Simulation summary

* potassium bromide (KBr) (space group Pm-3m): r2SCAN+rVV10 shifted to the HSE06 gap n(0) 1.70, high-frequency relative permittivity 2.90, refractive index at 589 nm 1.73, Abbe number 38, threshold energy for direct absorption of 1 per micrometer 5.64 eV, computed absorption threshold measured from the band-gap energy 0.32 eV [lab value: KBr (Fm-3m): electronic permittivity 2.34; KBr (fcc, Fm-3m): refractive index 1.5594 (at 589 nm)]
* perovskite NaSbO3 (space group Pnma): r2SCAN shifted to the HSE06 gap n(0) 1.91, high-frequency relative permittivity 3.63, refractive index at 589 nm 1.96, optical anisotropy Δn in the long-wavelength limit 0.002, Δn(589 nm) 0.001, Abbe number 23 [lab value: NaSbO3 (R-3): refractive index 1.75 (powder, commercial grade, about 95% pure), size of the birefringence 0.21 (at 589 nm, optically negative, rotary compensator)]
* In2AlCrS6 (space group C2/c): r2SCAN shifted to the HSE06 gap n(0) 2.60, high-frequency relative permittivity 6.76, refractive index at 589 nm 2.84, optical anisotropy Δn in the long-wavelength limit 0.097, Δn(589 nm) 0.105, threshold energy for direct absorption of 1 per micrometer 2.54 eV
* Pt3IrO8 (space group P6_3mc): r2SCAN shifted to the HSE06 gap n(0) 3.05, high-frequency relative permittivity 9.28, refractive index at 589 nm 2.35, optical anisotropy Δn in the long-wavelength limit 0.260, Δn(589 nm) 0.451, threshold energy for direct absorption of 1 per micrometer 1.51 eV